Within rev-vdW-DF2, PbSnCTe (R3m) is found to have a volume of 25.1 A^3/atom.

As measured, BiSbO4 (C2/c) at ambient pressure has a volume of 12.86 Å³/atom (293 K, diffraction). Within PET-MAD-S 1.6 (machine-learned potential), BiSbO$_{4}$ (P$\bar{4}$m2) (at 5 GPa) is found to have a volume of 12.2 A^3/atom.

Zr$_{4}$AlN$_{3}$ (P6$_{3}$/mmc) (at 5 GPa) was studied in PBEsol, where its volume equals 13.6 A^3/atom.

Hf$_{2}$SnGeO$_{8}$ (Immm) (+0.5% biaxial strain in the (100) plane) was studied in r2SCAN, where its volume equals 11.7 A^3/atom.

GeSb$_{2}$Se$_{4}$ (I$\bar{4}$m2) was studied in PET-MAD-S 1.6 (machine-learned potential), where its volume equals 26.3 A^3/atom.

Within LDA, ZrTe$_{2}$ (P$\bar{3}$m1) is found to have a volume of 27.7 A^3/atom.

BaSrTi$_{2}$O$_{6}$ (Fm$\bar{3}$m) (-0.75% uniaxial strain along [111]) was studied in rigid-ion Morse (force field), where its volume equals 12.4 A^3/atom.

Within SevenNet-0 (machine-learned potential), Ag2NiSn (Fm-3m) is found to have a volume of 17.4 A^3/atom.

Pt5PdGe2Si (Amm2) (at 3 GPa) was studied in PET-OMAD-S (machine-learned potential), where its volume equals 14.6 A^3/atom.

InGa$_{2}$N$_{3}$ (Cm) (-3% biaxial strain in the (001) plane) was studied in GFN1-xTB (tight binding), where its volume equals 13.8 A^3/atom.

ScCuTi$_{2}$O$_{6}$ (I$\bar{4}$2m) was studied in MACE-MPA-0 (machine-learned potential), where its volume equals 10.8 A^3/atom.

BaSrTiZrO$_{6}$ (F$\bar{4}$3m) was studied in PBEsol, where its volume equals 13.3 A^3/atom.

CdSnZnO$_{3}$ (Pmm2) was studied in PBE, where its volume equals 17.7 A^3/atom.

Within PBE, In3PAsBi (Pm) (-1.6% biaxial strain in the (001) plane) is found to have a volume of 31.0 A^3/atom.

Cd$_{2}$HgTe$_{3}$ (F222) was studied in Stillinger-Weber (force field), where its volume equals 33.9 A^3/atom.

In the lab, CuAlO2 (P63/mmc) shows a volume of 9.99 Å³/atom (diffraction). Within PBEsol, 2H-CuAlO$_{2}$ is found to have a volume of 9.9 A^3/atom.

Experiment gives unstrained SiO2 (C2221) a volume of 15.08 Å³/atom (diffraction). Within MACE-MPA-0 (machine-learned potential), orthorhombic tridymite (SiO$_{2}$) (C222$_{1}$) (+0.75% biaxial strain in the (001) plane) is found to have a volume of 16.0 A^3/atom.

Measurements on Nb (Im-3m) find a volume of 17.98 Å³/atom (diffraction). Within ADP (force field), fcc Nb is found to have a volume of 17.3 A^3/atom.

TiGe$_{2}$O$_{6}$ (C222) (at 2.5 GPa) was studied in PET-OMat-S (machine-learned potential), where its volume equals 17.6 A^3/atom.

Within MACE-MPA-0 (machine-learned potential), Sr$_{2}$ZrSnO$_{6}$ (Amm2) is found to have a volume of 14.3 A^3/atom.

Within GFN1-xTB (tight binding), IrCo2NiSi8 (C2/m) is found to have a volume of 14.6 A^3/atom.

MgZnO2 (P-4m2) (-1.6% biaxial strain in the (110) plane) was studied in PBE+D3(BJ), where its volume equals 11.9 A^3/atom.

NiBi$_{2}$ (C2/m) (-2.4% biaxial strain in the (001) plane) was studied in SevenNet-0 (machine-learned potential), where its volume equals 23.5 A^3/atom.

Measurements on PrBi2O4I (P4/mmm) at ambient pressure find a volume of 18.94 Å³/atom (diffraction). Within PBEsol, PrBi$_{2}$O$_{4}$I (P4/mmm) (at 12 GPa) is found to have a volume of 16.2 A^3/atom.